First-principles data

- Hf$_{2}$Ge (I4/mcm): r2SCAN resistivity at 300 K (a) 36 μΩ cm, resistivity at 300 K (c) 14 μΩ cm [observed: resistivity 40 μΩ cm (polycrystal, 293 K, four-probe)]
- beta-Nb$_{2}$C: r2SCAN resistivity at 300 K (a) 42 μΩ cm, resistivity at 300 K (c) 30 μΩ cm [observed: Nb2C (hcp, P63/mmc): resistivity 65 μΩ cm (298 K)]
- YNiSi$_{3}$ (Cmmm): r2SCAN resistivity at 300 K (a) 20 μΩ cm, resistivity at 300 K (b) 85 μΩ cm, resistivity at 300 K (c) 25 μΩ cm
- LaNiC$_{2}$ (Amm2): r2SCAN resistivity at 300 K (a) 60 μΩ cm, resistivity at 300 K (b) 84 μΩ cm, resistivity at 300 K (c) 110 μΩ cm
- SrAuSi$_{3}$ (I4mm): PBEsol + spin-orbit coupling resistivity at 300 K (a) 15 μΩ cm, resistivity at 300 K (c) 57 μΩ cm
- Fe$_{4}$Ni$_{5}$ (I4/mmm): PBEsol resistivity at 300 K (a) 2.6 μΩ cm, resistivity at 300 K (c) 2.7 μΩ cm
- LaCoSi$_{3}$ (I4mm): r2SCAN resistivity at 300 K (a) 26 μΩ cm, resistivity at 300 K (c) 32 μΩ cm
- MnFeNi$_{6}$ (P4/mmm): PBEsol resistivity at 300 K (a) 3.0 μΩ cm, resistivity at 300 K (c) 3.1 μΩ cm
- LaRhIr (Imma): PBEsol + spin-orbit coupling resistivity at 300 K (a) 61 μΩ cm, resistivity at 300 K (b) 68 μΩ cm, resistivity at 300 K (c) 71 μΩ cm
- Rh$_{2}$Al$_{5}$ (P6$_{3}$/mmc): r2SCAN resistivity at 300 K (a) 19 μΩ cm, resistivity at 300 K (c) 35 μΩ cm
- Pt$_{3}$Te$_{2}$ (R32): PBEsol + spin-orbit coupling resistivity at 300 K (a) 22 μΩ cm, resistivity at 300 K (c) 24 μΩ cm
- MgRu6P4 (P-6m2): r2SCAN resistivity at 300 K (a) 55 μΩ cm, resistivity at 300 K (c) 32 μΩ cm